Task: estimate the DFT (PBEsol) result for Pb3SnTe4 (C2/m, no. 12) (-0.5% (001) biaxial strain).
Answer: hole mass (harmonic mean over directions) 0.079 m_e, energy relative to the unstrained cell 0.466 meV/atom and mean in-plane stress, positive in tension -0.449 GPa

Task: estimate the hybrid DFT (HSE06) result for Pd4In3Sn3 (P2/m, no. 10) (remark: doubtful: it includes the strain energy of another functional's geometry).
Answer: energy relative to the P2/c order -1.780 meV/atom

Q: What does AM05 give for MoRu2Ni (P4/mmm, no. 123) (+1.6% [100] uniaxial strain)?
A: The volume is 13.0 Å³/atom.

Task: estimate the hybrid DFT (HSE06) result for Hf5ZrSe3 (R3) (on the lattice of Hf5ZrS3).
Answer: calculated band gap 0.00 eV

Q: What does HSE06+D3 give for C4H10N2O2 (Pnma, no. 62) (+1.6% (100) biaxial strain)?
A: The electron effective mass is 2.21 m_e.

Task: estimate the optB88-vdW result for Sc2C (P-3m1, no. 164).
Answer: volume 17.8 Å³/atom

Task: estimate the HSE03 result for an ultrathin sheet of PbFI.
Answer: calculated band gap 3.02 eV

Task: estimate the SevenNet-0 (machine-learned potential) result for Hg2Zn5S7 (I-4m2, no. 119).
Answer: elastic constant C44 29.36 GPa, Poisson's ratio (Hill average) 0.336, longitudinal speed of sound in a polycrystal 4.286 km/s, transverse speed of sound in a polycrystal 2.131 km/s and elastic Debye temperature 254.0 K

Q: What does MS2 give for BiGaSeO6 (P312, no. 149)?
A: The hole mass (harmonic mean over directions) is 0.529 m_e.

Task: estimate the HSE06+D3 result for BiSeBr (P21/m, no. 11).
Answer: volume 32.7 Å³/atom

Q: What does DFT (r2SCAN) give for Sc6MnGeN (F-43m, no. 216) (remark: doubtful: it includes the strain energy of another functional's geometry)?
A: The formation energy is -0.70 eV/atom.

Q: What does DFT (r2SCAN) give for Li7TaO6 (R3) (+1.5% shear strain between [0001] and [11-20])?
A: The median energy of the optical transitions is 9.726 eV, the energy relative to the unstrained cell is 0.525 meV/atom and the shear stress is 1.264 GPa.

Task: estimate the HSE12s result for FePdAs (P4/nmm, no. 129).
Answer: magnetic moment 1.10 μB/atom

Q: What does hybrid DFT (HSE06) give for Ba2GaNbO6 (P4/mmm, no. 123) (under uniaxial strain of -2.4% in the [100] direction, other dimensions fixed) (remark: doubtful)?
A: The hole mass (harmonic mean over directions) is 1.441 m_e.

Task: estimate the DFT (r2SCAN) result for FePtBi6 (C2/m, no. 12).
Answer: density 11.10 g/cm³, mean distance to the nearest neighbour 2.660 Å, lattice constant a 13.65 Å, lattice constant b 9.639 Å, lattice constant c 9.659 Å and β of the conventional cell 134.9 °

Q: What does SevenNet-0 (machine-learned potential) give for SnPt2SSe5 (P3m1, no. 156) (remark: doubtful: it includes the strain energy of another functional's geometry)?
A: The formation energy is -0.37 eV/atom.

Q: What does DFT (r2SCAN) give for Pb3CdSe2Te2 (R-3m, no. 166) (+1.5% (11-20) biaxial strain)?
A: The volume is 30.7 Å³/atom.

Q: What does hybrid DFT (HSE06) give for Ti3Mo2Al (P4/mmm, no. 123) (under 4 GPa)?
A: The calculated band gap is 0.00 eV.

In experiments on Ru (A3, P63/mmc), the Debye temperature is 580 K. In experiments on Ru (P63/mmc), the longitudinal speed of sound is 6.78 km/s (single crystal, 295 K). In experiments on Ru (hcp, P63/mmc), the transverse speed of sound is 3740 m/s.
Task: estimate the MACE-MPA-0 (machine-learned potential) result for fcc Ru.
Answer: longitudinal speed of sound in a polycrystal 7.131 km/s, transverse speed of sound in a polycrystal 4.238 km/s and elastic Debye temperature 579.1 K

Q: What does DFT (PBEsol) give for Al4CO4 (Cmc21) (-1% biaxial strain in the (001) plane)?
A: The energy relative to the unstrained cell is 1.944 meV/atom and the mean in-plane stress, positive in tension is -2.439 GPa.

Task: estimate the HSE12s result for Fe5Pt4Ni (P4/mmm, no. 123) (+0.75% [001] uniaxial strain).
Answer: calculated band gap 0.00 eV

Q: What does GFN1-xTB (tight binding) give for TaPt7 (I4/mmm, no. 139)?
A: The lowest optical phonon at the zone centre (negative if imaginary) is 50.43 cm⁻¹.

Q: What does DFT (PBEsol) give for SrCoS2 (P4/nmm, no. 129)?
A: The formation energy is -1.23 eV/atom.

Q: What does hybrid DFT (HSE06) give for Au7Mn2 (P-31m, no. 162) (remark: not the ground state)?
A: The magnetic moment is 1.02 μB/atom.

Q: What does r2SCAN+D3(BJ) give for HfZrV2Se8 (P2/m, no. 10) (under 2 GPa)?
A: The calculated band gap is 0.00 eV.

Q: What does HSE06+D3(BJ) give for Sn2C3 (Imma, no. 74) (remark: doubtful: it relaxed to a cell whose proportions differ from the given one's by over 8%)?
A: The volume is 17.1 Å³/atom.

Q: What does DFT (r2SCAN) give for TaNb3W2Mo6 (Immm, no. 71)?
A: The formation energy is -0.09 eV/atom.

Task: estimate the rVV10 result for C18H4I4N4S4 (P-1) (remark: without LO-TO splitting).
Answer: highest zone-center phonon 3105 cm-1

Task: estimate the SCAN+rVV10 result for CaLu2TiP4 (P2/m).
Answer: calculated band gap 0.00 eV

Measurements on Zr (hexagonal, P63/mmc) find a band gap of 0 eV (a metal, no gap).
Task: estimate the GW (G0W0@PBE) result for face-centered cubic Zr.
Answer: calculated band gap 0.00 eV

In experiments on VTe2 (C2/m), the volume is 24.47 Å³/atom (diffraction).
Q: What does rev-vdW-DF2 give for VTe2 (P-6m2, no. 187) (ferromagnetic configuration)?
A: The volume is 26.0 Å³/atom.

Q: What does DFT-LDA give for Bi3SbSe2Te4 (Pm)?
A: The onset of strong absorption (10 per μm) is 1.107 eV, the reflectance at 589 nm is 67.18 %, the refractive index at 589 nm is 5.672, the refractive index at 193 nm is 1.424 and the extinction coefficient at 193 nm is 1.056.